{"formula": "MgSiO3 (100)", "sg": "C2/m", "case": "12.3 Å thick", "xc": "DFT (LDA)", "EA [eV]": 3.7}
{"formula": "B1 HfC (001)", "case": "9.2 Å thick", "expt.": "HfC (Fm-3m): work function = 4 eV", "xc": "DFT-PBE", "E_vac − EF [eV]": 4.0}
{"formula": "rokühnite (H4FeO2Cl2)", "xc": "MS2", "remark": "doubtful", "calculated largest energy gap near the Fermi level [eV]": 1.425}
{"formula": "SnSi4C5", "sg": "Cm", "case": "neutral missing C atom (v_C) (site 3 of 5), 30 atoms/cell", "xc": "DFT (LDA)", "calculated largest energy gap near the Fermi level [eV]": 1.136, "calculated highest occupied to lowest unoccupied eigenvalue gap [eV]": 0.000}
{"formula": "ZnCdMg2S4 (11-20)", "sg": "P3m1", "case": "8.1 Å thick", "xc": "DFT-PBE", "calculated electronic band gap [eV]": 2.6}
{"formula": "InNi2ZrAl", "sg": "Cmmm", "xc": "MACE-MPA-0 (machine-learned potential)", "Hill shear modulus [GPa]": 38.22, "E_VRH [GPa]": 102.7, "highest Gamma-point phonon wavenumber of the calculated cell [cm^-1]": 235.1}
{"formula": "CsCl-type RuTi (110)", "case": "12.9 Å thick", "xc": "r2SCAN+rVV10", "remark": "doubtful: it includes the strain energy of another functional's geometry", "surface formation energy [J/m^2]": 3.1}
{"formula": "ZrHfGe2O8", "sg": "P422", "xc": "DFT-PBE", "volume per atom [Å^3/atom]": 10}
{"formula": "Zn2CdMgS4", "sg": "Cm", "xc": "DFT-PBEsol", "calculated smallest direct gap [eV]": 1.931}
{"formula": "Nb2AsP", "sg": "Imm2", "case": "(100) surface, 10.0 Å film", "xc": "optB88-vdW", "E_vac − EF [eV]": 4.8}
{"formula": "Sc2Y2Si3 (11-20)", "sg": "P-6m2", "case": "9.4 Å thick", "xc": "DFT-PBEsol", "surface formation energy [J/m^2]": 1.1}
{"formula": "BAlN2", "case": "(11-20)-oriented film, ca. 9 Å thick, in the ordered crystal's own setting, outermost Al sites occupied by Sb", "xc": "DFT-PBEsol", "avg. NN distance rNN [Å]": 1.614, "z_max − z_min of the atomic positions [Å]": 8.213, "distance from a substituted site to the nearest host atom in the film [Å]": 2.047}
{"formula": "RuCo5Lu2B4", "sg": "Cmmm", "xc": "DFT-PBEsol", "volume per atom [Å^3/atom]": 11}
{"formula": "Sc4SeS5", "case": "neutral missing S atom (v_S) (site 1 of 5) in a sheet, 30 atoms/cell", "xc": "DFT-PBE", "remark": "doubtful", "EA [eV]": 5.1}
{"formula": "NbTiSi4 (010)", "sg": "Amm2", "case": "5.3 Å thick", "xc": "DFT-PBEsol", "surface formation energy [J/m^2]": 2.2}
{"formula": "CoNaF4", "sg": "Cmmm", "case": "F-site O (O_F) (next to 1 Co), x_O = 12.5%", "xc": "DFT (LDA)", "M_tot per cell [μB]": 7, "largest local magnetic moment (spin contribution) [μB]": 3.096}
{"formula": "wurtzite GaAs (11-20)", "case": "12.0 Å thick", "expt.": "GaAs (F-43m): surface energy = 0.76 J/m² ((110) face, fracture surface energy)", "xc": "DFT-PBEsol", "surface formation energy [J/m^2]": 0.6}
{"formula": "IrSi2 (111)", "sg": "Fm-3m", "case": "9.8 Å thick", "xc": "DFT-r2SCAN", "E_vac − EF [eV]": 5.2}
{"formula": "GaAl3As2Sb2", "sg": "Pmm2", "xc": "PET-MAD-S 1.6 (machine-learned potential)", "transverse wave speed cT in a polycrystalline solid [km s⁻¹]": 2.770, "Debye temperature derived from elastic moduli [K]": 309.3}
{"formula": "GeSb2S4", "sg": "R3m", "case": "Sb-site Pb (Pb_Sb) (site 1 of 2), 1/8 substitution", "xc": "DFT (LDA)", "substitutional energy [eV]": -0.6}
{"formula": "ZrN", "sg": "P63/mmc", "xc": "DFT (LDA)", "DOS within ~0.4 eV of EF [states/eV per atom]": 0.269}
{"formula": "AlIn2Cu3O6 (100)", "sg": "C2/m", "case": "7.0 Å thick", "xc": "DFT-PBEsol", "avg. NN distance rNN [Å]": 1.847, "extent of the slab's atomic coordinates along the surface normal [Å]": 6.396, "minimum interatomic distance [Å]": 1.786}
{"formula": "Ga2SbBi (110)", "sg": "I-42d", "case": "8.9 Å thick", "xc": "PET-MAD-S 1.6+D3(BJ) (machine-learned potential)", "surface formation energy [J/m^2]": 0.6}
{"formula": "open-framework Si (Si24)", "expt.": "smallest direct gap = 1.51 eV (single crystal, optical absorption)", "xc": "PBE0@PBE", "calculated smallest direct gap [eV]": 1.759}